Compound & Space group & System & Theory & Remark & Result & experimental value \\
\hline
AsAl3N3Sb & Cm & on the lattice of InAl3N3Sb & r²SCAN+SOC & - & D(E) averaged from about 0.2 eV below to about 0.2 eV above E$_F$ 0.090 states/eV per atom & - \\
Sr$_2$SnO$_2$S$_2$ & C2/m & - & HSE12s & - & calculated band-gap energy 3.56 eV & - \\
β-CuGaO$_2$ & - & -2.4% strain applied along the [001] axis & DFT-HSE06 & - & energy at which optical absorption first reaches 10 per micrometre 2.831 eV; spectral reflectance at 589 nm 15.42 %; n at 589 nm 2.246; imaginary part of the refractive index at 589 nm 0.294; n at 193 nm 1.924; imaginary part of the refractive index at 193 nm 0.716 & - \\
CoCuO$_4$ & I4$_1$md & - & DFT-PBEsol & - & D(E) averaged from about 0.4 eV below to about 0.4 eV above E$_F$ 0.688 states/eV per atom; degree of spin polarisation around E$_F$ -22.18 %; maximum local spin moment 0.913 μ_B & - \\
YSi$_3$ & I4/mmm & - & DFT-HSE06 & - & calculated band-gap energy 0.00 eV & - \\
Na$_3$CaYTe$_4$ & P$\bar{4}$3m & - & DFT-PBEsol & - & effective mass of electrons 0.88 m_e & - \\
InGa$_4$P$_2$As$_3$ & Imm2 & under biaxial strain of -1.5% in the (001) plane & DFT-r2SCAN & - & volume per atom 22.4 Å^3/atom & - \\
CsNpAgS$_3$ & Cmcm & under biaxial strain of +3.6% in the (001) plane & PET-OMat-S (machine-learned potential) & - & volume per atom 30.0 Å^3/atom & unstrained CsNpAgS3 (Cmcm): volume = 26.86 Å³/atom (100 K, diffraction) \\
Bi$_2$CN$_2$O$_2$ & P$\bar{3}$m1 & - & DFT (LDA) & without LO-TO splitting & highest Γ-point phonon frequency 2063 cm-1 & - \\
KAuCdS$_2$ & P2/c & - & vdW-DF & - & effective mass of electrons 0.45 m_e & - \\
CrPt$_{12}$Zn$_3$ & P4/mmm & under biaxial strain of -1% in the (001) plane & DFT-HSE06 & - & calculated band-gap energy 0.00 eV & - \\
Sr$_3$Cu$_2$O$_5$ & Cmmm & - & DFT-PBEsol & - & D(E) averaged from about 0.2 eV below to about 0.2 eV above E$_F$ 0.220 states/eV per atom & - \\
Sc$_5$Ag$_4$Cd & P4/mmm & - & DFT-r2SCAN & doubtful: the average over energy may be far from the value at the Fermi level itself, and can even change the other way & D(E) averaged from about 0.2 eV below to about 0.2 eV above E$_F$ 0.759 states/eV per atom & - \\
V$_3$Nb$_2$ & R$\bar{3}$m & - & SevenNet-l3i5 (machine-learned potential) & without LO-TO splitting & highest Γ-point phonon frequency 212 cm-1 & - \\
Fe5Co5PtNi & Imm2 & -0.5% biaxial strain in the (001) plane & EAM (force field) & - & volume per atom 11.3 Å^3/atom & - \\
ZrVSi$_2$O$_7$ & C2 & spins antiparallel between neighbouring (010) planes & DFT-HSE06 & - & net magnetization 0.00 μB per atom & - \\